At the vdW-DF-cx level, K2EuGeSe5 [No. 14] shows a formation energy of -1.1 eV per atom. At the PBE, under hydrostatic pressure level, ilmenite MgTiO3 shows a bulk modulus of 158 GPa. When it is measured, the bulk modulus is 161 GPa (single crystal, high-pressure single-crystal X-ray diffraction). At the vdW-DF2 level, kesterite-type Cu2ZnSnS4 shows a volume of 22 Å³ per atom. As measured, it has a volume of 20.02 Å³/atom (293 K, diffraction). According to vdW-DF-cx, ZnBr2 [No. 142] has a calculated least direct gap of 3.11 eV. According to HSE06, skutterudite PrRu4P12 has a volume of 15 Å³ per atom. At the BEEF-vdW, Reuss's bound, as under hydrostatic pressure level, xenotime TbPO4 shows a bulk modulus of 125 GPa. At the rev-vdW-DF2 level, YNiGe3 [No. 65] shows a lattice constant a of 4.084 Å, a lattice constant b of 21.564 Å and a lattice constant c of 4.071 Å. When it is measured, a = 4.06, b = 21.529, c = 4.063 Å (SmNiGe3-type orthorhombic, powder XRD, on the paper's own axes). At the HSE06 level, Mo2S3 [No. 11] shows a formation energy of -0.8 eV per atom. Experiment gives it a formation enthalpy of -387 kJ/mol (298 K).